- MnFe2Sn (Fm-3m): PBEsol (remark: not the ground state) net magnetization 0.8 μB per atom; vs experiment: MnFe2Sn (P63/mmc): saturation moment per atom = 1.468 μB (polycrystal, 10 K)